According to GGA-PBEsol, 2H-InAgO2 (P63/mmc) has a bulk modulus K of 124 GPa.
At the HSE06 hybrid DFT level, Sc2FeZn4Ge2 (I4/mmm) shows an average DOS within approximately ±0.2 eV of the Fermi level of 0.315 states/eV per atom, a spin polarisation in the vicinity of the Fermi level of -22.91 % and a largest local spin magnetic moment μ_spin of 2.916 Bohr magnetons.
According to HSE06@PBE, rhombohedral CsIO3 (R3m, No. 160) has a calculated minimum direct energy gap of 4.185 eV. Measurements on it find a band gap of 4.2 eV (powder).
According to GGA-PBEsol, cubic MgMnCoPt (F-43m, No. 216) has a unit cell dimension a of 5.974 Å, a ρ of 10.38 g/cm3 and an average nearest-neighbor distance of 2.587 Å.
According to vdW-DF2, hexagonal CdZn5 (P-62m, No. 189) has an average DOS within approximately ±0.2 eV of the Fermi level of 0.316 states/eV per atom.
According to HISS, orthorhombic La2WO6 (Pmn2_1, No. 31) (under biaxial strain of -0.75% in the (001) plane) has a calculated energy band gap of 5.09 eV.
According to AM05, orthorhombic PbHg3Se3Te (Pmm2, No. 25) has a calculated energy band gap of 0.75 eV.
According to HSE06 hybrid DFT, triclinic Ti3Au3Zn3Al2Ga (P-1, No. 2) (P-1 ordering, 44% unlike pairs) (remark: doubtful: it includes the strain energy of another functional's geometry) has a total energy with respect to the P-1 configuration with 67% unlike-atom pairs of -1.182 meV per atom.
According to PET-MAD-S 1.6 (machine-learned potential), monoclinic CaMgHg2Zn3S7 (Cm, No. 8) (at 0.5 GPa) has an average volume per atom of 23.0 Å3/atom.
At the HSE06 hybrid DFT level, trigonal PbMoF6 (P312, No. 149) shows a largest local spin magnetic moment μ_spin of 1.732 Bohr magnetons.
At the r2SCAN meta-GGA level, tetragonal SrTaNiAs2 (I-4m2, No. 119) shows a minimum optical phonon frequency ω_min at the Γ point (imaginary modes negative) of 68.37 1/cm.
According to WC, trigonal In2Al4P3Bi3 (P3m1, No. 156) (remark: doubtful: it includes the strain energy of another functional's geometry) has a ΔH_f of -0.10 eV atom⁻¹.
At the HSE06 hybrid DFT level, ZrTaNi2Au2Al2 (P3m1) (remark: doubtful: it includes the strain energy of another functional's geometry) shows a ΔH_f of -0.47 eV atom⁻¹.
At the WC level, Al2STe2 (Imm2) shows a ΔH_f of -0.58 eV atom⁻¹.
At the HSEsol level, monoclinic CH3Br (P2_1/c, No. 14) shows an average electron effective mass of 1.34 m_e.
According to r2SCAN meta-GGA, monoclinic ZrNbCu2Sn4 (Cm, No. 8) (at 4 GPa) has an average DOS within approximately ±0.4 eV of the Fermi level of 0.298 states/eV per atom.
According to PET-OMat-S (machine-learned potential), VMoSiC3 (P3m1) has a ΔH_f of 0.18 eV atom⁻¹.
At the r2SCAN meta-GGA level, rhombohedral In5GaAlP7 (R3m, No. 160) (under biaxial strain of -2.4% in the (0001) plane) shows a unit cell dimension a of 3.987 Å, a c-axis length of 71.14 Å, a ρ of 4.515 g/cm3, an average nearest-neighbor distance of 2.444 Å, a shortest Al–neighbor distance in the first coordination shell of 2.352 Å and a longest center-to-vertex distance in the Al coordination polyhedron of 2.414 Å.
At the r2SCAN meta-GGA level, orthorhombic VWTiHf2N5 (Imm2, No. 44) shows a calculated energy band gap of 0.00 eV.
At the r2SCAN meta-GGA level, cubic Zr4Rh4SbAs3 (P-43m, No. 215) (-2.25% [001] uniaxial strain, lateral dimensions fixed) shows a hole effective mass (harmonic mean over directions) of 0.351 m_e, a strain energy per atom of 7.559 meV per atom and an axial stress under uniaxial loading (tensile positive) of -5.564 GPa.
According to MGGAC, Sc2In3YP6 (P3m1) has an average DOS within approximately ±0.4 eV of the Fermi level of 0.111 states/eV per atom.
At the r2SCAN meta-GGA level, rhombohedral V7Cr6 (R-3m, No. 166) (under biaxial strain of +3% in the (0001) plane) shows a strain energy per atom of 20.55 meV per atom and a mean in-plane normal stress in the tension-positive convention of 8.893 GPa.
According to mBJ, monoclinic KAgHgS2 (C2/m, No. 12) has a calculated energy band gap of 1.25 eV.
At the r2SCAN meta-GGA level, ZrFe6Ge4Si2 (P6/mmm) (remark: doubtful: this method may have relaxed the cell to another structure than the given one) shows an average DOS within approximately ±0.4 eV of the Fermi level of 0.477 states/eV per atom and a largest local spin magnetic moment μ_spin of 2.359 Bohr magnetons.
At the HSE06+BSE level, C4H6O2 (Fdd2) shows a ground-state direct-exciton binding energy of 2.649 eV, a photon energy of the first optically allowed exciton resonance of 5.102 eV and a refractive index at 589 nm including excitonic effects of 1.609.
According to GGA-PBEsol, Zn2AuAl (P4/mmm) has a ΔH_f of -0.07 eV atom⁻¹.
At the HSE06 hybrid DFT level, VWO4 (Pmc21) (remark: doubtful: it includes the strain energy of another functional's geometry) shows a ΔH_f of -2.23 eV atom⁻¹.
At the PBEsol+DMFT level, L12-ordered Fe3Pt (under biaxial strain of +1% in the (111) plane) shows a largest persistent d-electron local moment in the paramagnet of 2.239 Bohr magnetons and an instantaneous d-shell moment (maximum over sites) of 2.625 Bohr magnetons.
According to GGA-PBEsol, rhombohedral YGe3O6H3 (R3m, No. 160) (lattice fixed to that of ScGe3O6H3) (remark: doubtful) has a hole effective mass (harmonic mean over directions) of 2.288 m_e.
At the MACE-MPA-0 (machine-learned potential) level, rhombohedral AcOH (R-3m, No. 166) shows an isotropic shear modulus μ (Hill approximation) of 26.94 GPa, an isotropic Young's modulus in the Voigt–Reuss–Hill (VRH) scheme of 70.04 GPa, an elastic modulus C11 of 113.2 GPa, an elastic modulus C12 of 57.60 GPa, an elastic modulus C13 of 33.19 GPa and an elastic modulus C33 of 73.10 GPa.
At the r2SCAN meta-GGA level, CoIrGeSi3 (R3m) shows a ρ of 7.851 g/cm3, an average nearest-neighbor distance of 2.319 Å, a unit cell dimension a of 3.796 Å, a c-axis length of 20.75 Å and a mean Ir-site bond distance (CN = 8) of 2.535 Å.
At the mBEEF level, wurtzite CdS (P63mc) shows a calculated energy band gap of 1.89 eV. Measurements on it find a band gap of 2.42 eV (wurtzite, at Γ).